1. t-ZrO2, Pb replacing Zr: r²SCAN with HSE06 band edges (remark: such peaks were too low in GaN) vertical emission energy for radiative electron capture by the -1 state 1.93 eV
2. NiAl (space group Pm-3m), free-standing 1.21 nm thick (110) film, 6 atomic layers: r2SCAN density of states at the Fermi level 0.423 states/(eV atom)
3. hexagonal Laves phase Al2Zr: r²SCAN+rVV10//rev-vdW-DF2 formation energy -0.62 eV/atom [experiment: formation enthalpy = -0.5597 eV/atom (Knudsen effusion)]
4. H + Zn system (two neutral atoms in free space), lowest state found, impact parameter b = 0, vs. Ecm: scalar-relativistic CCSD(T) (remark: not checked against measurements) distance of closest approach at 1 eV 1.157 angstrom, distance of closest approach at 3 eV 1.041 angstrom, distance of closest approach at 10 eV 0.847 angstrom, distance of closest approach at 30 eV 0.636 angstrom, distance of closest approach at 100 eV 0.4278 angstrom, distance of closest approach at 300 eV 0.284 angstrom
5. aqueous Hf(OH)3-OHf(OH)3 + HF2⁻ reaction (Hf–O cleavage, HfO2 cluster model), with 3 more explicit water molecules and 1 mol dm⁻³ etchant, entering group attaches to the metal first, not the most favourable route found: LC-ωPBE-D3(BJ)/SMD//B3LYP-D4 (remark: this method missed its lab check; the metal has fewer neighbors than in many solids, so may react far more easily than its film; the metal may hold too few waters; ωB97M-V's barriers on metals are below measured ones; forms with a further bridge, which can be much lower, were left out) ΔG‡ at 25 °C (maximum rise in G from the reactants or any prior minimum) 51.2 kJ mol⁻¹
6. CHC* → CH* + C* on the Mo/N-terminated β-Mo2N(001) surface: optB88-vdW//rev-vdW-DF2 (remark: not checked against measurements) ΔE of reaction with adsorbates at infinite separation -1.12 eV
7. Si0.5Ge0.5(100)-(2×1):H with one H per dimer atom, F atom (in F4S, which has no bond to the surface; bonded to S; F-S 1.69 Å; one of 2 alike) of reacted SF6 (split into F4S (with no bond to the surface) and 2 × F (on Si)), 0.82 nm⁻² coverage: PBEsol ΔSCF on r²SCAN+rVV10 geometries (remark: its lab check passed, but had no case like this; one random arrangement of the alloy; other products may be lower; less sure, as electrons probably drifted into a level that the hole pulls down) F 1s core-electron binding energy (CEBE) from the adsorbate-free substrate's vacuum level on a scale anchored to one measured line 690.55 eV
8. gaseous WCl3(NH2), name: amidotrichlorotungsten: ωB97X-D3(BJ) stockholder (Hirshfeld) charge on W 0.51 e, lowest Cl Hirshfeld atomic charge -0.17 e, maximum Hirshfeld partial charge among the Cl atoms -0.16 e, sum of Hirshfeld atomic charges in the amido ligand -0.02 e, Hirshfeld spin population on the W atom 1.54, minimum Hirshfeld spin population on any Cl atom 0.10
9. H-transfer step from adsorbed CH3CHC(O)CHCHCCH to the Mo(110) surface, CH3CHC(O)CHCHCCH* → CH2CHC(O)CHCHCCH* + H*: harmonic transition-state theory on optB88-vdW//rev-vdW-DF2 (remark: the same calculation in rev-vdW-DF2 missed its lab check on barriers) log10(kf/s⁻¹) at 200 °C 9.1, log10(kf/s⁻¹) at 300 °C 9.7, log10(kf/s⁻¹) at 400 °C 10.1, log10 kb (s⁻¹ per site, unit coverages) at 300 °C 4.3
10. clean Ru(0001), reaction Ta(NMe2)5 → C10H29N5Ta* + H* (by C-H scission; Ta(NMe2)5 = pentakis(dimethylamido)tantalum) at a full inhibitor layer of acetic acid (bound by AcOH → C2H3O2* + ½ H2; 7.6 per nm²), less one molecule per cell,, 1.57 nm² supercell, gas pressure 10 Pa: transition-state theory on rev-vdW-DF2//r²SCAN+rVV10 (remark: not checked against measurements; a product has no bond to the surface, and might desorb; with estimated vibrations) common logarithm of the rate coefficient for the reverse process (per second) at 250 °C 0.4
11. Nb (space group Im-3m), free-standing wire, 0.49 nm across and running along [111],, 3 atoms per unit cell: PBEsol on rescaled r²SCAN geometries (remark: not checked against measurements) per-atom excess energy E_exc vs. bulk (0 K) 2.470 eV/atom, effective surface energy γ_eff at 0 K (excess energy per nominal area) 2.72 J m⁻²
12. amorphous InGaZnO4 (a-InGaZnO4), O atom (bonded to 3 In and 1 Ga; 2.99 Å from the defect) at interstitial H (charge -1; as H on metal; nearest metals Zn at 1.6 Å, Zn at 1.8 Å, Ga at 2.6 Å, Zn at 2.7 Å and In at 3.2 Å): r2SCAN (remark: such values missed their lab check; a learned potential made the glass; usually not the lowest form at this charge) oxygen-17 quadrupolar coupling C_Q -2.67 MHz, EFG asymmetry parameter η 0.82
13. the aqueous cleavage of the Si-O bond of Si(OSiH3)(OH)2-OH (a cluster model of SiO2) by F⁻, 3 further explicit waters, etchant at 1 mol/L, associative path: r²SCAN-D4/SMD//B3LYP-D4 (remark: this method missed its lab check) ΔG‡ at 25 °C (maximum rise in G from the reactants or any prior minimum) 67.9 kJ mol⁻¹, common logarithm of the transition-state theory (TST) rate per bond per second in 1 molar etchant at 25 °C 0.9
14. amorphous In-Ga-Zn oxide (In:Ga:Zn = 1:1:2), Zn atom (bonded to 4 O; 3.97 Å from the defect) at interstitial H (charge -1; as H on metal; nearest metals Zn at 1.5 Å, In at 2.0 Å, In at 3.3 Å, Zn at 3.6 Å and In at 3.7 Å): r2SCAN (remark: not checked against measurements; a learned potential made the glass; usually not the lowest form at this charge; includes a lasting rearrangement of the glass; without the cell's charged background, about 0.2 eV higher per unit of positive charge; with the core hole its sign may differ) Zn 1s binding energy shift in the initial-state approximation, relative to the Zn mean in the pristine film -0.01 eV, ΔEB(Zn 1s, initial state) with respect to the same site in the defect-free cell -0.22 eV
15. amorphous In-Ga-Zn-O (In:Ga:Zn = 1:4:1), In atom (bonded to 6 O at 2.10 to 2.50 Å), quenched, defect-free, sample ID 1: HSE06 on r²SCAN geometries (remark: such values missed their lab check, which had only other elements; a learned potential made the glass) ¹¹⁵In quadrupolar coupling constant C_Q -255 MHz
16. atomic S adsorbed on hydroxylated monoclinic HfO2(-111), with 2.3 terminal OH and 2.3 bridging OH per nm², adsorbate density 0.76 nm^-2: RPBE-D3//r²SCAN+rVV10 (remark: not checked against measurements; a bond of the surface opens) adsorption energy, negative when adsorption is favourable -1.96 eV
17. zinc-blende GaP (space group F-43m), Ge replacing Ga, μi = μi(pure element) for every species: r²SCAN with HSE06 band edges (remark: not checked against measurements) defect formation enthalpy with the Fermi energy at midgap 1.34 eV, favoured charge state with the Fermi energy at the middle of the band gap 1 e
18. non-polar orthorhombic (Pbcn) Hf0.5Zr0.5O2, clamped to the polar phase's (001) plane at -3% biaxial strain, in its own lowest orientation, one quasi-random Hf16Zr16O64 cell: r²SCAN+rVV10 mean qB(Hf) 2.73 e, mean qB(Zr) 2.70 e, mean qB(O) -1.36 e
19. Si(100)-(2×1), with one Cl on each dimer atom, etch step (*Si)SiCl3 → *SiCl + SiCl2(g) (SiCl2 leaving; once the site has reacted with 2 Cl2; Ge in place of one of the site's Si neighbours), 1.18 nm² cell: transition-state theory on RPBE//r²SCAN+rVV10 (remark: r2SCAN+rVV10 missed its lab check on barriers; includes the strain of a crowded layer) log10[k(25 °C)/s⁻¹] for crossing the barrier 2.0, log10[k(250 °C)/s⁻¹] for crossing the barrier 6.7, log10[k(600 °C)/s⁻¹] for crossing the barrier 9.3
20. 4H-SiC, Bi replacing Si, 4H, hex. Si site, net charge +1, 1E+20 defects/cc, excl. free-carrier scattering, orientation avg.: r²SCAN + T-matrix and Boltzmann transport (remark: this method missed its lab check on dopants that give free carriers; the defect's scattering is probably a little low) lattice thermal conductivity κL at 300 K for a boundary mean free path of 20 nm 25.8 W m-1 K-1, lattice thermal conductivity κL at 300 K for a boundary mean free path of 100 nm 55.0 W m-1 K-1, lattice thermal conductivity κL at 300 K for a boundary mean free path of 1000 nm 83.8 W m-1 K-1
21. gas-phase reaction SF6 → SF5 + F: a collision-limit estimate on r²SCAN-D4//PBE0-D3(BJ) (remark: not checked against measurements) upper bound on log10(k∞/s⁻¹) at 200 °C -25.8, upper bound on log10(k∞/s⁻¹) at 300 °C -17.9, upper bound on log10(k∞/s⁻¹) at 400 °C -12.4
22. WOI3 (space group Pnnm): RPBE//rev-vdW-DF2 (remark: open d shells are described poorly without a U; only collinear orders in a small cell were searched) total magnetic moment per formula unit 0.00 Bohr magnetons, maximum magnetic moment on an individual atom 0.72 Bohr magnetons
23. Co (space group Fm-3m), migration of the O interstitial, FM, p(O2) = 1 bar, dilute-solution approximation, compound formation neglected: r²SCAN + harmonic transition-state theory on rescaled RPBE geometries and vibrations (remark: the same calculation in RPBE missed its lab check on diffusivities; this functional tends to overestimate metals' moments; beyond the dilute limit, so only a formal value) log₁₀ of the permeability Φ (atoms m⁻¹ s⁻¹) at 100 °C 4.5
24. fourth transition state in the aqueous cleavage of the Si-N bond of Si(OH)3-NH2 (a cluster model of silicon nitride) by F⁻, 4 further explicit waters, etchant at 1 mol/L, associative path; at this point: Si-N breaks: B3LYP-D4/C-PCM r(Si–N_leaving) 2.438 angstrom, absolute value of the imaginary frequency 158 cm-1
25. Ru(acac) adsorbed on Ru/Si-terminated CsCl-type RuSi(110), acac: acetylacetonate: r²SCAN+rVV10//rev-vdW-DF2 (remark: the same calculation in rev-vdW-DF2 missed its lab check) formation energy taking Ru(s), CH4(g), H2O(g) and H2(g) as the reference states 6.18 eV
26. beta-Si3N4 (space group P63/m), Ge on Si's site next to a vacancy of N, charge -2, spin 1/2, on the N site with 3 Si at a mean 1.74 Å, about Cs symmetry: DD-PBE0 on HSE06 geometries net unpaired spin on all germanium atoms combined 0.34 electrons, net unpaired spin on all nitrogen atoms combined 0.35 electrons, net unpaired spin on all silicon atoms combined 0.31 electrons
27. gaseous InCl3(AsH3): PBE0-D3(BJ) μ 5.43 D, highest occupied molecular orbital (HOMO) energy -8.81 eV, calculated HOMO–LUMO gap 6.71 eV, ZPVE 71.7 kJ mol⁻¹, standard-state entropy at 298 K 428 J/(mol K), harmonic frequency of the mode with the highest IR intensity 374 cm-1
28. C + Hg system (two neutral atoms in free space), lowest potential curve found, separated-atom asymptote set to zero: scalar-relativistic CCSD(T) (remark: not checked against measurements) V(r = 1.8 Å) 0.301 eV, V(r = 2 Å) -0.406 eV
29. amorphous In-Ga-Zn-O (In:Ga:Zn = 3:1:2), In atom (neighbours O at 2.19, 2.24, 2.24, 2.33 and 2.64 Å; H at 2.37 Å; nearest metal Ga at 2.86 Å; 2.2 Å from the defect) with the most spin in its sphere at an O vacancy holding one H (charge 0; as H on metal; the missing O was bonded to 2 In, 1 Ga and 1 Zn; nearest metals Zn at 1.9 Å, Ga at 2.0 Å, In at 2.1 Å, In at 2.2 Å and Ga at 3.7 Å): LAK on r²SCAN geometries (remark: not checked against measurements; a learned potential made the glass; it may ionize in a larger cell; the isotropic part lacks core polarization; this form is never the stable one in HSE06) ¹¹⁵In Fermi contact hyperfine coupling 6510 MHz, weakest principal hyperfine coupling to the indium-115 nucleus 6433 MHz, intermediate-magnitude principal value of the ¹¹⁵In hyperfine tensor 6434 MHz, principal value of A(¹¹⁵In) with the largest magnitude 6664 MHz
30. Ru + Re system (two neutral atoms in free space), spin treatment: unrestricted, state: lowest found: scalar-relativistic r²SCAN number of unpaired electrons (nα − nβ) at r = 0.4 Å 3, number of unpaired electrons (nα − nβ) at r = 0.45 Å 5, number of unpaired electrons (nα − nβ) at r = 0.5 Å 5, number of unpaired electrons (nα − nβ) at r = 0.6 Å 5, number of unpaired electrons (nα − nβ) at r = 0.7 Å 5, number of unpaired electrons (nα − nβ) at r = 0.9 Å 3
31. wurtzite GaN (space group P63mc), B on Ga's site next to interstitial N, charge -1, atom: B with 4 N at 1.44 to 1.70 Å, part of the defect: r2SCAN QTAIM atomic charge of B in the ground state 2.18 e
32. additional tin atom in the amorphous Ta36Si14N50 matrix, inserted into the largest voids, then relaxed, average over sites: PBEsol on r²SCAN geometries (remark: the same calculation in r2SCAN missed its lab check; a learned potential made the glass; other atoms move most in some hops; the glass settled further at some sites; single hops understate the barrier to diffusion) lowest barrier for a single hop 2.34 eV, solution energy at the easiest hop's saddle against bulk Sn 3.68 eV